Simulation summary

optB88-vdW predicts that karrooite (magnesium dititanate) ((100)-plane biaxial strain: +1%) (remark: doubtful) has an electron effective mass of 1.82 electron masses.
WC predicts that SnPS3 in P21/c (+1.5% biaxial strain in the (001) plane, other dimensions held) (remark: doubtful: it includes the strain energy of another functional's geometry) has an energy relative to the unstrained cell of 9.969 meV/atom.
GGA-PBEsol gives monoclinic Sc₂Sb₂SeTe₅ in Pm, no. 6 (remark: doubtful: it includes the strain energy of another functional's geometry) a formation energy of -0.71 eV per atom.
r²SCAN gives rhombohedral HgSnGeO in R3m, no. 160 a formation energy of -0.20 eV per atom.
PET-MAD-S 1.6 (machine-learned potential) gives alpha-bismuth triborate ((100)-plane biaxial strain: +1.5%) (remark: doubtful: it relaxed to a cell whose proportions differ from the given one's by over 8%) a volume of 11.6 Å³ per atom. Measurements on unstrained BiB3O6 (C2) find a volume of 11.13 Å³/atom (diffraction).
GGA-PBEsol predicts that cubic thorium hexaboride (ThB₆) in Pm3̄m, no. 221 ((001)-plane biaxial strain: -0.8%) (remark: without LO-TO splitting) has a highest zone-center phonon of 1385 cm⁻¹.
GGA-PBE gives HfZrSe4 in Pc (+2% biaxial strain in the (010) plane) a volume of 23.9 Å³ per atom.
HSEsol gives tetragonal Pb₂CoZnS₄ in P4/mmm, no. 123 a magnetic moment of 0.12 μB per atom.
PBE+D3(BJ) gives Mg4CdS5 in R3m a computed band gap of 2.44 eV.
r²SCAN predicts that Pb2SnHgTe4 in P4/mmm (remark: doubtful: it includes the strain energy of another functional's geometry) has an energy relative to the P4mm order of -0.801 meV/atom.
GGA-PBEsol gives trigonal Ca₆As₃Br₂Cl in P31m, no. 157 a volume of 30.3 Å³ per atom.
GGA-PBEsol predicts that Co4GeSi3 in R3 (+3.6% shear strain between [0001] and [11-20]) has a mean distance to the nearest neighbour of 2.296 Å, a shortest distance from Co to its first shell of neighbours of 2.281 Å and a longest distance from Co to its first shell of neighbours of 2.811 Å.
r²SCAN predicts that cubic CuGaSi in P4̄3m, no. 215 has a computed band gap of 0.00 eV.
PET-OMat-S (machine-learned potential) gives trigonal GaAlCO in P3m1, no. 156 a volume of 12.3 Å³ per atom.
DFT-LDA predicts that tetragonal ordered Cd₀.₅Hg₀.₅I₂ in P4̄m2, no. 115 has a computed band gap of 1.36 eV.
GGA-PBEsol gives tetragonal La₂NiSiSe₆ in P4/mmm, no. 123 (at a pressure of 5 GPa) a lattice constant a of 4.683 Å, a lattice constant c of 9.428 Å, a density of 6.733 g/cm³, a mean distance to the nearest neighbour of 2.508 Å and a mean distance from the Se site to its 2 nearest neighbours of 2.347 Å.